Mo1 S7 Se1 W3 (P3m1), Sb substituting for S (Sb_S) (site 3 of 7), dopant: Sb, 14.3%; r2SCAN+D3(BJ); cell parameter a 3.182 angstrom; c-axis length 25.80 angstrom; mean dopant-site bond length (CN = 3) 2.877 angstrom; relative change in volume per atom 3.328 %
C3 Nb2 Ta1 (P-3m1), Ti substituting for Nb (Ti_Nb), on 1 of 8 sublattice sites; PBE; cell parameter a 3.160 angstrom; c-axis length 7.734 angstrom; mean dopant-site bond length (CN = 6) 2.217 angstrom; relative change in volume per atom -0.708 %
Co1 Mn1 Nb2 Sb2 (R3m); PBE; cell parameter a 4.241 angstrom; c-axis length 20.57 angstrom
orthorhombic FeB4; PBEsol; cell parameter a 4.480 angstrom; cell parameter along the b axis 5.274 angstrom; c-axis length 2.992 angstrom; theoretical density 4.655 g/cc; average nearest-neighbour interatomic distance 1.760 angstrom; minimum interatomic distance 1.701 angstrom [measured: a = 4.579, b = 5.298, c = 2.999 Å (diffraction, on the paper's own axes)]
Sc3PO7 (R3m); PBEsol; cell parameter a 8.290 angstrom; c-axis length 7.200 angstrom
C2 Ge1 Si2 Sn1 (P3m1); PBEsol; cell parameter a 3.486 angstrom; c-axis length 8.748 angstrom
Ba3 O9 Ti2 Zr1 (Cmm2); PBEsol; cell parameter a 5.684 angstrom; cell parameter along the b axis 17.06 angstrom; c-axis length 4.141 angstrom
Bi1 K1 S2, (11-20) surface slab, thickness: approx. 10 Å; PBEsol; cell parameter a 7.078 angstrom; cell parameter along the b axis 7.700 angstrom; average nearest-neighbour interatomic distance 2.802 angstrom; vertical height h between the lowest and highest atoms 8.609 angstrom
Laves phase KBi2, Cs substituting for K (Cs_K), on 1 of 8 sublattice sites; PBEsol; cell parameter a 9.419 angstrom; mean dopant-site bond length (CN = 16) 3.969 angstrom; relative change in volume per atom 0.857 %
ZrTi3Si8 (Amm2); r2SCAN; cell parameter a 7.176 angstrom; cell parameter along the b axis 3.574 angstrom; c-axis length 13.91 angstrom
triclinic Mg2B2O5, Ga substituting for Mg (Ga_Mg) (site 2 of 2), dopant: Ga, 12.5%; PBE; cell parameter a 3.188 angstrom; cell parameter along the b axis 6.243 angstrom; c-axis length 9.393 angstrom; mean dopant-site bond length (CN = 6) 2.247 angstrom; relative change in volume per atom 2.494 %
Ag1 Au4, (001) surface slab, t_film ≈ 7 Å, surface ∥ parent {110}_cubic; PBE; cell parameter a 2.911 angstrom; cell parameter along the b axis 4.176 angstrom; vertical height h between the lowest and highest atoms 5.670 angstrom
Ti2InN MAX phase, C substituting for N (C_N), on 1 of 8 sublattice sites; PBEsol; cell parameter a 3.069 angstrom; c-axis length 13.85 angstrom; mean dopant-site bond length (CN = 6) 2.093 angstrom; relative change in volume per atom 0.740 %
Cd4 S2 Se1 Te1 (Pm); PBEsol; cell parameter a 7.011 angstrom; cell parameter along the b axis 4.287 angstrom; c-axis length 14.82 angstrom; theoretical density 5.371 g/cc; average nearest-neighbour interatomic distance 2.576 angstrom; lattice parameter β (conventional cell) 90.02 degrees
Al2 As1 Ga1 Sr1 (P3m1), Si substituting for Ga (Si_Ga), on 1 of 6 sublattice sites; r2SCAN; cell parameter a 4.245 angstrom; c-axis length 7.459 angstrom; mean dopant-site bond length (CN = 4) 2.503 angstrom; relative change in volume per atom -0.574 %
Al1 As3 Ga2 (Imm2); PBEsol; cell parameter a 4.023 angstrom; cell parameter along the b axis 12.07 angstrom; c-axis length 5.687 angstrom
Au1 Cu3 Sn4 (P2/m); PBE; cell parameter a 5.211 angstrom; cell parameter along the b axis 4.256 angstrom; c-axis length 7.382 angstrom
Ge2 Sc2 Te5 (P-3m1), Mg substituting for Sc (Mg_Sc), on 1 of 8 sublattice sites; rev-vdW-DF2; cell parameter a 4.167 angstrom; c-axis length 17.07 angstrom; mean dopant-site bond length (CN = 6) 3.028 angstrom; relative change in volume per atom -0.108 %
ordered Sn0.1Si0.4Ge0.5 (I-4), B substituting for Si (B_Si), dopant: B, 8.33%; LDA; cell parameter a 8.799 angstrom; c-axis length 5.537 angstrom; mean dopant-site bond length (CN = 4) 2.105 angstrom; relative change in volume per atom -2.833 %
Pd1 Pt1 Sb1 Sn1 (P3m1); PBEsol; cell parameter a 4.108 angstrom; c-axis length 5.499 angstrom; theoretical density 11.20 g/cc; average nearest-neighbour interatomic distance 2.735 angstrom; minimum interatomic distance 2.731 angstrom
Mo1 S2 Te2 W1 (P3m1), Sb substituting for S (Sb_S) (next to 3 Mo), dopant: Sb, 12.5%; PBE+D3(BJ); cell parameter a 3.347 angstrom; c-axis length 12.82 angstrom; mean dopant-site bond length (CN = 3) 2.694 angstrom; relative change in volume per atom 1.926 %
ordered Sn0.0625Ge0.9375 (P3m1), Al substituting for Ge (Al_Ge) (site 5 of 15), on 1 of 45 sublattice sites; r2SCAN; cell parameter a 4.032 angstrom; c-axis length 26.77 angstrom; mean dopant-site bond length (CN = 4) 2.474 angstrom; relative change in volume per atom -0.080 %
Al6 Ti1 W1 (C2/m); PBE; cell parameter a 9.277 angstrom; cell parameter along the b axis 3.801 angstrom; c-axis length 7.673 angstrom; theoretical density 5.299 g/cc; average nearest-neighbour interatomic distance 2.697 angstrom; lattice parameter β (conventional cell) 114.3 degrees
Ta1 W2 (Fmmm); r2SCAN; cell parameter a 3.200 angstrom; cell parameter along the b axis 4.555 angstrom; c-axis length 13.55 angstrom
Cd3 Hg1 S2 Se2 (Cm); PBE; cell parameter a 15.89 angstrom; cell parameter along the b axis 4.305 angstrom; c-axis length 7.454 angstrom; theoretical density 5.602 g/cc; average nearest-neighbour interatomic distance 2.613 angstrom; lattice parameter β (conventional cell) 117.9 degrees
MoAlB MAB phase; r2SCAN; cell parameter a 3.202 angstrom; cell parameter along the b axis 13.98 angstrom; c-axis length 3.098 angstrom [measured: a = 3.21, b = 13.98, c = 3.1 Å (polycrystal, XRD, on the paper's own axes)]
CdCl2-type MgCl2; PBE+D3(BJ); cell parameter a 3.616 angstrom; c-axis length 17.56 angstrom [measured: a = 3.632, c = 17.795 Å]
La3AgGeS7 (P63); PBE; cell parameter a 10.50 angstrom; c-axis length 5.898 angstrom [measured: a = 10.423 Å (hexagonal)]
ordered IrIn1.25Ga0.75 (P-43m), Sn substituting for Ga (Sn_Ga), on 1 of 6 sublattice sites; r2SCAN; cell parameter a 6.218 angstrom; mean dopant-site bond length (CN = 4) 2.704 angstrom; relative change in volume per atom 1.349 %
Ba1 Li1 P1 (P31m), Ge substituting for P (Ge_P) (next to 3 Ba and 6 Li), on 1 of 9 sublattice sites; PBEsol; cell parameter a 7.565 angstrom; c-axis length 4.548 angstrom; mean dopant-site bond length (CN = 9) 3.018 angstrom; relative change in volume per atom 0.916 %
Cd3 Hg3 S1 Se2 Te3 (Cm); PBEsol; cell parameter a 7.675 angstrom; cell parameter along the b axis 13.30 angstrom; c-axis length 7.668 angstrom
Cd1 Hg1 Mg1 Te3 (P3m1), Ga substituting for Mg (Ga_Mg), on 1 of 4 sublattice sites; r2SCAN; cell parameter a 4.643 angstrom; c-axis length 11.23 angstrom; mean dopant-site bond length (CN = 4) 2.786 angstrom; relative change in volume per atom 0.263 %